DFT results

formula, symmetry, case, theory, remark, result, expt.
Cs2WF5, P4/mmm, -, PET-OMat-S (machine-learned potential), -, B_0 19 GPa, -
CaAg2SnSSe3, P1, -, PBEsol, -, crystallographic density D_x 5.379 g/cm³; mean nearest-neighbor separation 2.523 angstrom; unit-cell edge length a 6.240 angstrom; b 6.332 angstrom; lattice constant c 6.335 angstrom; average distance from the Sn site to its 4 nearest neighbors 2.517 angstrom, -
iron nickel antimonide (FeNiSb), "P-62m, no. 189", -, WC, not the ground state, net magnetization 0.68 μB/atom, "FeNiSb (C1_b half-Heusler, F-43m): saturation moment per atom = 0.787 μB"
TaCo3B2, P6/mmm, -, HSE12s, without LO-TO splitting, highest Γ-point phonon frequency 737 cm-1, -
C4H8N10O8, P-1, -, HSE06+BSE, -, binding energy of the first direct exciton 2.165 eV; E_opt (first bright exciton) 2.181 eV, -
SeTeZr, "P63mc, no. 186", -, r2SCAN+D3(BJ), -, density of states within about 0.2 eV of the Fermi energy 0.140 states/eV per atom, -
ordered RhAl1.5In1.5, "Pmc21, no. 26", at 2 GPa, r²SCAN, -, maximum first-shell bond length around indium 3.426 angstrom; volume change -1.863 %, -
CaRhH6, R-3m, -, optPBE-vdW, -, density of states within about 0.2 eV of the Fermi energy 0.175 states/eV per atom, -
Sc4RhAu2Ga intermetallic, "R-3m, no. 166", -, AM05, -, density of states within about 0.2 eV of the Fermi energy 0.688 states/eV per atom, -
Au2CuZn intermetallic, "P4/mmm, no. 123", -, HSE06, -, density of states within about 0.2 eV of the Fermi energy 0.222 states/eV per atom, -
W2NiAl3 intermetallic, "R-3m, no. 166", -, EAM (force field), doubtful: it relaxed to a cell whose proportions differ from the given one's by over 8%, wavenumber of the lowest-lying optical phonon at the Brillouin zone centre (negative if imaginary) 69.00 cm-1, -
ordered Sr0.5Ca1.5IrAgN, "Fmmm, no. 69", -, PBEsol, -, B_0 85 GPa, -
Sr2RuSnO6, P4/mmm, -, SevenNet-l3i5 (machine-learned potential), -, elastic stiffness c44 63.90 GPa; ν_H 0.289; polycrystalline longitudinal sound velocity 6.427 km s⁻¹; transverse acoustic velocity v_T in polycrystalline form 3.502 km s⁻¹; Debye characteristic temperature from elastic data 490.4 K, -
He, "Im-3m, no. 229", at 2 GPa, r²SCAN, -, calculated VBM–CBM gap 19.54 eV, -
rubidium silver yttrium fluoride (Rb2AgYF6), "Fm-3m, no. 225", -, HSE06, -, calculated VBM–CBM gap 4.81 eV, -
indium nitride (InN), -, -, r²SCAN, without LO-TO splitting, highest Γ-point phonon frequency 573 cm-1, "InN (F-43m): highest zone-centre phonon = 457 cm⁻¹ (film, Raman scattering)"
As2Ni8P, "C2/m, no. 12", -0.8% biaxial strain in the (001) plane, PBEsol, -, volume 11.2 Å^3/atom, -
scandium bismuth oxide (ScBiO4), "Cmmm, no. 65", +1% biaxial strain in the (010) plane, MN12-SX, -, absorption edge at α = 10 μm⁻¹ 3.284 eV; R(589 nm) 15.39 %; optical constant n at 589 nm 2.291; imaginary refractive index (589 nm) 0.002; optical constant n at 193 nm 2.179; imaginary refractive index (193 nm) 0.548, -
AuCu3-type Al3Pu, -, "+4.5% biaxial strain in the (001) plane, other dimensions held", LDA, -, density of states within about 0.4 eV of the Fermi energy 1.211 states/eV per atom; strain energy 45.54 meV per atom; average in-plane stress (σ_xx + σ_yy)/2 (tensile > 0) 7.899 GPa, -
ordered WNi3Si0.5Ge1.5, "I4mm, no. 107", -, PBEsol, -, density of states within about 0.4 eV of the Fermi energy 0.610 states/eV per atom, -
Sr2FeZnO6, Fm-3m, -, HSE06, -, largest local magnetic moment (spin contribution) 2.736 μB, -
platinum nickel germanide (Pt5NiGe3), "Amm2, no. 38", at 3 GPa, PBEsol, -, density of states within about 0.2 eV of the Fermi energy 0.265 states/eV per atom, -
Cs2NiO6Te, "P-3m1, no. 164", -, HSE06, -, calculated VBM–CBM gap 3.02 eV, -
PtLi5 intermetallic, "C2/m, no. 12", -, optPBE-vdW, -, formation energy from the elements -0.29 eV atom⁻¹, -